First-principles data

Within HSE06@PBE, trigonal ordered Cd0.5Zn0.5S [P3m1] is found to have a calculated band gap of 2.5 eV.

Within rVV10, rock-salt ZrN [Fm-3m] is found to have a calculated band gap of 0.0 eV. In experiments on it, the band gap is 0 eV (a metal, no gap).

trigonal Y3GaAs4 [P3m1] (at p = 8 GPa) was studied in DFT-PBE, where its calculated band gap equals 0.2 eV.

Within GFN1-xTB (tight binding), trigonal ordered Sn0.125Si0.875C [P3m1] is found to have a calculated band gap of 2.0 eV.

Within DFT (LDA), trigonal SnSi3C2Ge2 [P3m1] (+1% biaxial strain parallel to (0001)) is found to have a calculated band gap of 0.0 eV.

cubic VRuSb [F-43m] (cell parameters taken from NbRuSb) was studied in GW (G₀W₀@PBE), where its calculated band gap equals 0.6 eV.

zinc-blende AlP [F-43m] was studied in HSE06@PBE, where its calculated band gap equals 2.3 eV. Experimentally, it has a band gap of 2.45 eV (300 K).

cubic Li3As [Fm-3m] was studied in PW91, where its calculated band gap equals 1.2 eV.

Within DFT-PBEsol, tetragonal Pb2ZrTiO6 [P4mm] is found to have a calculated band gap of 2.3 eV.

Within r2SCAN+rVV10, tetragonal TaRhCo2 [P4/mmm] (-0.75% biaxial strain parallel to (100)) is found to have a calculated band gap of 0.0 eV.

AsCoO2S [Pmm2] (at 4.5 GPa) was studied in rev-vdW-DF2, where its calculated band gap equals 0.0 eV.

HfSiO4 [Ima2] (+1% uniaxial strain along [100], other dimensions held) was studied in HSE06@PBE, where its calculated band gap equals 6.2 eV. In the lab, unstrained HfSiO4 (amorphous) shows a band gap of 6.0 eV.

hexagonal NbMoS2Se2 [P-6m2] ((0001) biaxial strain, ε∥ = +3%, ε⊥ = 0) was studied in DFT (LDA), where its calculated band gap equals 0.0 eV.

orthorhombic TiGeO4 [Cmmm] was studied in DFT-PBEsol, where its calculated band gap equals 1.2 eV.

nitratine (NaNO3) (+1% uniaxial deformation along [11-20]) was studied in HSE06@PBE, where its calculated band gap equals 5.2 eV.

ZrSi5N8 [I-4] (-0.75% biaxial strain in the (001) plane) was studied in DFT (LDA), where its calculated band gap equals 3.3 eV.

rhombohedral BaFe2TiO6 [R3] (+2% uniaxial deformation along [0001]) was studied in DFT-PBE, where its calculated band gap equals 0.8 eV.

Within vdW-DF2, trigonal Hf2WMo3N6 [P3m1] (-0.8% uniaxial deformation along [0001]) is found to have a calculated band gap of 0.0 eV.

Within DFT (LDA), tetragonal CdPbSe2 [P4mm] is found to have a calculated band gap of 0.0 eV.

trigonal ordered Cd0.5Hg0.5S [P3m1] ((10-10) biaxial strain, ε∥ = +2.4%, ε⊥ = 0) was studied in DFT-PBE, where its calculated band gap equals 0.1 eV.

Within DFT-PBEsol, tetragonal Ba2BiNbO6 [P4/mmm] (cell parameters taken from Sr2BiNbO6) is found to have a calculated band gap of 0.0 eV. In experiments on Ba2BiNbO6 (double perovskite, R-3), the band gap is 2.8 eV (film, 300 K, UV-vis-NIR absorption).

Within HSEsol, hexagonal CuScO2 [P63/mmc] (cell parameters taken from CuInO2) is found to have a calculated band gap of 3.8 eV. When unstrained CuScO2 (phase not stated) is measured, the optical gap is 3.3 eV.

Within DFT-PBEsol, monoclinic BaCaHf2O6 [Pm] (cell parameters taken from BaCaTi2O6) is found to have a calculated band gap of 3.6 eV.

Within optB86b-vdW, SiGe [Pm] is found to have a calculated band gap of 0.3 eV. As measured, Si0.5Ge0.5 (alloy, amorphous) has an optical gap of 1.43 eV (film, hydrogenated a-Si,Ge:H, about 50 at.% Ge, magnetron sputtered, Tauc plot).

Within HSE06@PBE, Sb2Te3 [Pnma] (+2.4% uniaxial strain along [001]) is found to have a calculated band gap of 0.7 eV. Experimentally, unstrained Sb2Te3 (R-3m) has a band gap of 0.3 eV (300 K).

Within DFT-PBE, orthorhombic ZnGeN2 (+1.5% uniaxial deformation along [010]) is found to have a calculated band gap of 1.6 eV. Measurements on unstrained ZnGeN2 (Pna21) find a band gap of 3.2 eV.

Within TPSS, HfZrW2Mo2 [Imm2] (at 9 GPa) is found to have a calculated band gap of 0.0 eV.

Within GW (G₀W₀@LDA), cubic ZrO2 is found to have a calculated band gap of 5.1 eV. As measured, ZrO2 (Fm-3m) has a band gap of 5.8 eV (cubic fluorite, indirect).

monoclinic HfZrTi2O8 [Cm] (-3% strain along the [010] axis, no transverse cell relaxation) was studied in hybrid DFT (HSE06), where its calculated band gap equals 5.2 eV.

pyrite-type RuS2 [Pa-3] (at 9 GPa) was studied in B3LYP, where its calculated band gap equals 2.2 eV. When RuS2 (laurite, Pa-3) at ambient pressure is measured, the band gap is 1.4 eV (approximate value).

A two-dimensional (2D) nanosheet of BiSbSe3 was studied in hybrid DFT (HSE06), where its calculated band gap equals 1.1 eV.

A two-dimensional (2D) nanosheet of YInTe2Cl2 was studied in DFT-PBEsol, where its calculated band gap equals 1.8 eV.